Simulation summary

crystal; space group; case; theory; remark; result; expt.
In2AlNP2; Imm2; (100)-oriented surface, film thickness 9.4 Å; hybrid DFT (HSE06); -; calculated bandgap 1.48 eV; -
HfRh4Zn2Al; P4/mmm; substitutional germanium on the aluminum site (Ge(Al)), substitution level 1/4; GAM; -; density of electronic states g(E) within roughly 0.4 eV on either side of the Fermi level 0.217 states/eV per atom; -
IrNi; R-3m; substitutional platinum on the nickel site (Pt(Ni)), substitution level 1/16; DFT (LDA); -; density of electronic states g(E) within roughly 0.4 eV on either side of the Fermi level 1.553 states/eV per atom; -
CoNiAl6; R3m; (11-20)-oriented surface, film thickness 6.9 Å; DFT (r2SCAN); -; "density of electronic states g(E) within roughly 0.2 eV on either side of the Fermi level 0.504 states/eV per atom; degree of spin polarisation around EF -30.89 %; largest atomic spin magnetic moment 1.935 μ_B"; -
Mg3PtGa3Ge2; P-62m; -; PET-OMat-S (machine-learned potential); -; compression modulus 65 GPa; -
Ga2SbS4; I4/m; (100)-oriented surface, film thickness 3.6 Å; rev-vdW-DF2; -; work function 5.95 eV; -
LiAuC2; P-6m2; -; DFT (r2SCAN); -; compression modulus 56 GPa; -
La2Sb; Pnma; (010) surface, 10.1 Å film; DFT (r2SCAN); -; "⟨dNN⟩ 3.273 Å; film thickness measured between the outermost atomic centers 7.601 Å; smallest interatomic separation 3.247 Å"; -
Cu3PS4; Pmn21; -; DFT (r2SCAN); -; "a 7.216 Å; b lattice parameter 6.287 Å; c 6.036 Å"; a = 7.282, b = 6.339, c = 6.075 Å (diffraction, on the paper's own axes)
Ce2N2Se; P-3m1; (10-11) surface, 15.1 Å film; TASK; -; calculated bandgap 1.42 eV; -
CaMg3Zn8; Cm; substitutional aluminum on the magnesium site (Al(Mg)) (next to 3 Ca, 1 Mg and 12 Zn), substitution level 1/9; DFT (PBEsol); -; density of electronic states g(E) within roughly 0.4 eV on either side of the Fermi level 0.306 states/eV per atom; -
M-YTaO4; C2/c; As substituting for O (3-fold site), 1 in 16; DFT (PBEsol); doubtful: differences from other cells or methods may come from unequal k-meshes, smearings or other settings; largest atomic spin magnetic moment 0.280 μ_B; -
pseudobrookite-type MgTi2O5; -; substitutional iridium on the magnesium site (Ir(Mg)), substitution level 1/6; SevenNet-l3i5 (machine-learned potential); -; energy of substitution 7.29 eV; -
Hf3ZrFe4; P4/mmm; -; MACE-MPA-0 (machine-learned potential); -; average volume per atom 15.5 Å^3/atom; -
Mg2NiGa3; -; (010)-oriented slab, ~8 Å thick, indexed on the ordered crystal's axes, outermost Mg replaced by Li; hybrid DFT (HSE06); doubtful; density of electronic states g(E) within roughly 0.2 eV on either side of the Fermi level 0.266 states/eV per atom; -
SrScCuTe3; P21/m; (010)-oriented surface, film thickness 4.2 Å; hybrid DFT (HSE06); -; calculated direct gap Eg,dir 2.820 eV; -
UAs; Fm-3m; (001)-oriented surface, film thickness 17.1 Å; MVS; -; magnetic moment per atom 1.39 μ_B/atom; -
BiInSb2Te6; -; Br substituting for Te (next to 1 In and 2 Sb) in a sheet, 1 in 12; MS2; doubtful; work function 4.46 eV; -
MnCoGe; P63/mmc; substitutional nickel on the germanium site (Ni(Ge)), substitution level 1/12; DFT (PBEsol); -; "density of electronic states g(E) within roughly 0.4 eV on either side of the Fermi level 0.863 states/eV per atom; degree of spin polarisation around EF 1.66 %; net spin magnetic moment per cell 34.46 μ_B; largest atomic spin magnetic moment 2.590 μ_B"; -
CaVAs2O8; C2/m; -; MACE-MPA-0 (machine-learned potential); -; average volume per atom 13.5 Å^3/atom; -
imiterite (Ag2HgS2); -; (100)-oriented surface, film thickness 11.6 Å; HSEsol; -; E_vac − E_VBM 6.24 eV; -
CsClF2; Pnnm; -; DFT (r2SCAN); doubtful: it relaxed to a cell whose proportions differ from the given one's by over 8%; harmonic average of the effective mass of holes over crystal directions 4.319 mₑ; -
SnGeBi4Te8; -; two-dimensional structure; DFT (r2SCAN); -; electron affinity (EA) 4.23 eV; -
HfZrN2; P-6m2; Mo substituting for Zr, 1 in 9; DFT (LDA); -; density of electronic states g(E) within roughly 0.4 eV on either side of the Fermi level 0.281 states/eV per atom; -
Pd5Se8; I-4m2; neutral selenium self-interstitial (Se(i)), simulation box of 26 atoms; DFT (r2SCAN); -; greatest distance moved by any host atom 2.225 Å; -
Pb2SnSSe2; Imm2; -; DFT (r2SCAN); doubtful: the gap is so narrow that the bands may be inverted; harmonic average of the effective mass of holes over crystal directions 0.086 mₑ; -
cotunnite HfO2; -; substitutional gadolinium on the hafnium site (Gd(Hf)), substitution level 1/8; DFT (PBEsol); doubtful; "net spin magnetic moment per cell 6.387 μ_B; largest atomic spin magnetic moment 6.794 μ_B"; -
ordered In0.75Al0.25Sb; P3m1; -; hybrid DFT (HSE06); -; average volume per atom 33.6 Å^3/atom; -
Ca8As5S; I-4; -; r2SCAN+rVV10; -; density of electronic states g(E) within roughly 0.4 eV on either side of the Fermi level 0.470 states/eV per atom; -
HfPt3Se5Te3; P3m1; neutral platinum vacancy (V(Pt)) (site 3 of 3), simulation box of 36 atoms; r2SCAN+D3(BJ); -; "mean outward relaxation of the nearest neighbours around the defect 0.046 Å; greatest distance moved by any host atom 0.196 Å"; -
BaSrCuGe; R3m; (11-20) surface, 4.3 Å film; DFT (PBEsol); -; work function 2.61 eV; -
NiAgIn2; Imm2; (010) surface, 10.8 Å film; DFT (PBEsol); doubtful: the cell's symmetry or starting geometry may have kept it from a lower structure; surface energy per unit area 1.09 J/m2; -